Computed values

## ordered Sn0.5Si0.5C (#187)
rev-vdW-DF2 results
ΔE_f: 1.1 eV/atom

## Ag2KAsO4 (#121)
r²SCAN results
harmonic average of the effective mass of holes over crystal directions: 1.123 m_0

## ZrHf2TiSi4 (#47)
PBEsol results
crystal density: 7.687 g/cm³
nearest-neighbor distance averaged over all atoms: 2.690 Å
unit-cell parameter a: 3.805 Å
unit cell dimension b: 4.506 Å
unit-cell edge length c: 7.666 Å
avg. NN distance at the Zr site (12 neighbors): 2.856 Å

## VBiN2Br2 (#38)
PBE+D3(BJ) results
largest atomic spin magnetic moment: 1.572 μB

## Sr2HgB2O6 (R-3m), -3% biaxial strain in the (0001) plane, other dimensions held
r²SCAN results
nearest-neighbor distance averaged over all atoms: 1.681 Å
shortest B–neighbor distance in the first coordination shell: 1.370 Å
longest B–X distance (X = first-shell neighbor): 1.370 Å

## InZr3N4 (#221)
r²SCAN results
bulk modulus K: 224 GPa

## ilmenite-type MnCoO3, +3% [0001] uniaxial strain
PBEsol results
net spin moment: 0.0 μ_B/atom
measured: unstrained MnCoO3 (ilmenite, R-3): saturation moment per atom = 0.14 μB (approximate, per formula unit)

## In2BP3 (#156)
MACE-MPA-0 (machine-learned potential) results
minimum optical phonon frequency ω_min at the Γ point (imaginary modes negative): 48.72 cm^-1

## HfSnSe2Te2 (P2/m)
HSE06 results
theoretical energy band gap: 0.0 eV

## SnAlAu2 (#187), -0.75% [0001] uniaxial strain
SCAN results
theoretical energy band gap: 0.0 eV

## Ge2V2Te5 (P-3m1), P-3m1 order with 29% unlike pairs
HSEsol results
largest atomic spin magnetic moment: 2.087 μB

## WO3 (Pm-3m)
PET-MAD-S 1.6 (machine-learned potential) results
Hill-averaged shear modulus G_H: 118.3 GPa
aggregate Young's modulus Y (VRH): 301.2 GPa
C11: 577.8 GPa
C12: 43.05 GPa
C44: 63.60 GPa
Poisson's ratio (Voigt–Reuss–Hill average): 0.273

## Ag2SiF6 (#225)
PBEsol results
crystal density: 5.348 g/cm³
nearest-neighbor distance averaged over all atoms: 1.930 Å
unit-cell parameter a: 7.631 Å
avg. NN distance at the Ag site (12 neighbors): 2.705 Å

## Al6WTi (#123)
PET-OMat-S (machine-learned potential) results
remark: without LO-TO splitting
ω_max(Γ): 365 cm^-1

## TaVN2 (P-6), +2% biaxial strain in the (0001) plane
PBE results
density of electronic states g(E) within roughly 0.4 eV on either side of the Fermi level: 0.244 states/eV per atom
E_strained − E_unstrained: 16.36 meV/atom
direction-averaged in-plane stress σ_ip (positive for tension): 12.26 GPa

## ordered Ta0.5Nb0.5C (#123)
r²SCAN results
mean atomic volume: 11 A^3/atom

## ZnSnO2 (#8), at a pressure of 12 GPa
PET-OMat-S (machine-learned potential) results
mean atomic volume: 14 A^3/atom

## Sr4SbNbS8 (C2/m), on the lattice of Ba4SbNbS8
PBE results
remark: doubtful: the average over energy may be far from the value at the Fermi level itself, and can even change the other way
density of electronic states g(E) within roughly 0.4 eV on either side of the Fermi level: 0.169 states/eV per atom

## Ru2SrPbO6 (#225), at a pressure of 6 GPa
PBEsol results
spin polarisation near the Fermi level: 14.37 %

## Cd3S2Se (#164)
r²SCAN results
Hill-averaged shear modulus G_H: 36.76 GPa
aggregate Young's modulus Y (VRH): 95.31 GPa
C11: 126.2 GPa
C12: 53.50 GPa
C13: 54.41 GPa

## ordered In0.75Ga0.25P (#215), [111] axis strained by -3%, remaining dimensions unchanged
PET-MAD-S 1.6 (machine-learned potential) results
E_strained − E_unstrained: 9.253 meV/atom
σ (uniaxial, tension positive): -4.117 GPa

## AlGa2PAs2 (#156)
r²SCAN results
ΔE_f: -0.5 eV/atom

## InAgCs4H8 (#65)
WC results
theoretical energy band gap: 0.0 eV

## RuFe (#123), -0.5% [100] uniaxial strain
SevenNet-l3i5 (machine-learned potential) results
mean atomic volume: 12 A^3/atom

## Cr4AlCuS8 (#216), (001)-plane biaxial strain: +1.5%
PBE0 results
largest atomic spin magnetic moment: 2.836 μB
measured: unstrained Cr4AlCuS8 (F-43m): ordered moment = 2.2 μB (for Cr, 2 K, powder neutron diffraction)

## Mo3Hf3C2N4 (#156)
MS2 results
density of electronic states g(E) within roughly 0.4 eV on either side of the Fermi level: 0.417 states/eV per atom

## TaMo2 (Fmmm), +1.5% biaxial strain in the (001) plane, other dimensions held
PBE results
density of electronic states g(E) within roughly 0.2 eV on either side of the Fermi level: 0.553 states/eV per atom
E_strained − E_unstrained: 11.47 meV/atom
direction-averaged in-plane stress σ_ip (positive for tension): 7.360 GPa

## InN (#187)
PET-MAD-S 1.6 (machine-learned potential) results
mean atomic volume: 13 A^3/atom
measured: InN (P63mc): volume = 15.39 Å³/atom (diffraction)

## CoPt2Fe (#123)
revTPSS results
density of electronic states g(E) within roughly 0.2 eV on either side of the Fermi level: 0.532 states/eV per atom
Fermi velocity averaged over the Fermi surface: 4.825 10⁵ m/s
spin polarisation near the Fermi level: -27.49 %
largest atomic spin magnetic moment: 3.056 μB

## Cd2STe (P3m1), +2% biaxial strain in the (0001) plane
PET-OMat-S (machine-learned potential) results
mean atomic volume: 32 A^3/atom

## ordered Hf0.5Ti0.5B (#11), (001)-plane biaxial strain: +1%
LDA results
mean atomic volume: 12 A^3/atom

## TiSiC2 (#156), (0001)-plane biaxial strain: -0.8%
AM05 results
theoretical min. direct gap: 0.630 eV